DFT results

PET-OMAD-S (machine-learned potential) run on Cu4TiS4 (I-42m, No. 121) finished: energy of formation = -0.66 eV/atom
MACE-MPA-0 (machine-learned potential) run on HfCrCN (P3m1, No. 156) (remark: not the ground state) finished: energy of formation = -0.49 eV/atom
DFT-LDA run on germanium selenide, freestanding sheet, bilayer, one layer rotated by 180°, Ge at the hollow site (remark: doubtful) finished: electron affinity = 4.67 eV
DFT (r2SCAN) run on indium monotelluride, freestanding sheet, bilayer, one layer rotated by 180°, Te at the hollow site finished: calculated smallest direct gap = 1.381 eV
PBE0+D3(BJ)-ATM run on chalcopyrite silver aluminum selenide (I-42d, No. 122) finished: calculated band gap = 2.81 eV; vs expt.: band gap 2.7 eV (powder, diffuse reflectance)
DFT (PBEsol) run on ordered RuGe0.5Si0.5 (P21, No. 4) (remark: doubtful: the gap is so narrow that the bands may be crossed or inverted) finished: calculated band gap = 0.13 eV; vs expt.: RuGe0.5Si0.5 (alloy, P213): band gap 0.2 eV (electrical transport)
PW91 run on Co4Mn2TiSb (P4/mmm, No. 123), m/n superlattice, m = 1, n = 1 (remark: doubtful: it includes the strain energy of another functional's geometry) finished: energy of formation = -0.18 eV/atom
EAM (force field) run on CoNiAg2Cu4 (P4/nmm, No. 129), m/n superlattice, m = 2, n = 2 finished: shear modulus (Hill average) = 24.08 GPa, Young's modulus (Hill average) = 67.63 GPa
DFT (PBE) run on MgCu2-type SrPt2 finished: energy of formation = -0.85 eV/atom
PBE+D3(BJ) run on Sb2Se2Te, freestanding sheet, bilayer, parallel stacking, Se over Te (remark: doubtful) finished: ionization energy = 4.44 eV
DFT (PBEsol) run on Cd3HgSeSTe2 (P3m1), 2 + 2 superlattice finished: density = 6.177 g/cm³, mean distance to the nearest neighbour = 2.649 Å, lattice constant a = 4.407 Å, lattice constant c = 28.91 Å, mean distance from Se to its 4 nearest neighbours = 2.662 Å, mean distance from S to its 4 nearest neighbours = 2.601 Å
DFT (PBE) run on HgZnSe2 (R3m) finished: lattice constant a = 4.235 Å, lattice constant c = 20.91 Å, density = 6.503 g/cm³, mean distance to the nearest neighbour = 2.544 Å, mean distance from Se to its 4 nearest neighbours = 2.604 Å